With DFT (r2SCAN), we obtain for vanadium replacing Ta in TaCoSi [F-43m] (substitution level 1/8) a unit-cell parameter a of 5.569 angstrom, a ⟨d<sub>NN</sub>⟩ (dopant site, 4-fold coordination) of 2.361 angstrom and a volume change per atom of -1.249 %.
With DFT (r2SCAN), we obtain for W replacing Sc (8-fold site) in Sc<sub>3</sub>Zn<sub>2</sub>In [P4/mmm] (substitution level 1/12) a unit-cell parameter a of 3.327 angstrom, a c-axis lattice parameter of 10.41 angstrom, a ⟨d<sub>NN</sub>⟩ (dopant site, 8-fold coordination) of 2.748 angstrom and a volume change per atom of -2.631 %.
Calculations on Sn substituting for Si in B20 NiSi [P213] (25% Sn) with DFT (r2SCAN) yield a unit-cell parameter a of 4.645 angstrom, a ⟨d<sub>NN</sub>⟩ (dopant site, 7-fold coordination) of 2.574 angstrom and a volume change per atom of 12.45 %.
Calculations on a substitutional As impurity (site 2 of 2) in 4H-Ag (substitution level 1/36) with DFT (r2SCAN) yield a unit-cell parameter a of 2.912 angstrom, a c-axis lattice parameter of 9.451 angstrom, a ⟨d<sub>NN</sub>⟩ (dopant site, 12-fold coordination) of 2.919 angstrom and a volume change per atom of 0.201 %.
With DFT (r2SCAN), we obtain for Sn<sub>3</sub>Ge<sub>5</sub>Se<sub>2</sub>Te<sub>6</sub> [Cm] a unit-cell parameter a of 7.859 angstrom, a lattice parameter b of 4.238 angstrom and a c-axis lattice parameter of 27.79 angstrom.
Calculations on La<sub>5</sub>Rh<sub>2</sub>Au [Fmmm] with DFT (r2SCAN) yield a unit-cell parameter a of 11.22 angstrom, a lattice parameter b of 11.25 angstrom and a c-axis lattice parameter of 14.11 angstrom.
With DFT (r2SCAN), we obtain for Cd replacing Al in MgLaPt<sub>4</sub>Al<sub>2</sub> [R-3m] (substitution level 1/8) a unit-cell parameter a of 4.320 angstrom, a c-axis lattice parameter of 26.83 angstrom, a ⟨d<sub>NN</sub>⟩ (dopant site, 10-fold coordination) of 2.901 angstrom and a volume change per atom of 1.107 %.
With DFT (r2SCAN), we obtain for Nb<sub>3</sub>Ir [Pm-3n] a unit-cell parameter a of 5.149 angstrom. When it is measured, a = 5.139 Å (A15).
Calculations on Y replacing Sc (site 1 of 3) in Sc<sub>5</sub>ZrRh<sub>4</sub> [P4/mmm] (substitution level 1/20) with DFT (r2SCAN) yield a unit-cell parameter a of 3.231 angstrom, a c-axis lattice parameter of 17.38 angstrom, a ⟨d<sub>NN</sub>⟩ (dopant site, 8-fold coordination) of 2.853 angstrom and a volume change per atom of 0.988 %.
Calculations on Ge replacing Ga (site 3 of 3) in HfNi<sub>6</sub>Ga<sub>6</sub> [C2/m] (substitution level 1/12) with DFT (r2SCAN) yield a unit-cell parameter a of 9.431 angstrom, a lattice parameter b of 8.509 angstrom, a c-axis lattice parameter of 4.925 angstrom, a ⟨d<sub>NN</sub>⟩ (dopant site, 6-fold coordination) of 2.418 angstrom and a volume change per atom of 0.056 %.
Calculations on L12 TiPd<sub>3</sub> with DFT (r2SCAN) yield a unit-cell parameter a of 3.898 angstrom, a calculated density of 10.29 g/cm³, an average nearest-neighbor distance of 2.756 angstrom and a min. internuclear distance of 2.756 angstrom. When it is measured, a = 3.82 Å (diffraction).
Calculations on Pb replacing P in FePSe [P2<sub>1</sub>/c] (substitution level 1/12) with DFT (r2SCAN) yield a unit-cell parameter a of 5.783 angstrom, a lattice parameter b of 5.749 angstrom, a c-axis lattice parameter of 5.825 angstrom, a ⟨d<sub>NN</sub>⟩ (dopant site, 4-fold coordination) of 2.534 angstrom and a volume change per atom of 2.953 %.